Computed values

When In5BiSb3As (space group R3m) is calculated with r2SCAN+rVV10, the compression modulus is 46 GPa.
We ran DFT (r2SCAN) on Cs2TlNiBr3Cl3 (space group I4/mmm) and found that its compression modulus is 24 GPa.
We ran DFT (r2SCAN) on Ti3Rh5 (space group Pbam) and found that its compression modulus is 225 GPa.
We ran DFT (r2SCAN) on Zr3PbC2 MAX phase (no spin) and found that its compression modulus is 144 GPa.
We ran r2SCAN+U on NiTeO3 (space group R-3) and found that its compression modulus is 29 GPa.
When ordered Zr0.75Ti0.25B2 (space group Fmmm) is calculated with DFT (r2SCAN), the compression modulus is 245 GPa.
We ran DFT (r2SCAN) on W2MnCoB2 (space group Pmn21) and found that its compression modulus is 312 GPa.
We ran DFT (r2SCAN) on CoNi4Cu (space group Pmmm) and found that its compression modulus is 210 GPa.
We ran DFT (r2SCAN) on ordered FeGe0.2Si0.8 (space group P212121) and found that its compression modulus is 182 GPa.
When Mn4Ta2O9 (space group P-3c1) is calculated with r2SCAN+U, the compression modulus is 159 GPa. When Mn4Ta2O9 (P-3c1) is measured, the bulk modulus is 153.3 GPa (powder, high-pressure synchrotron XRD).
When L10 PdCd is calculated with r2SCAN+rVV10, the compression modulus is 137 GPa.
When ordered W4.75Mo0.25Si (space group P4/mmm) is calculated with DFT-PBEsol, the compression modulus is 302 GPa.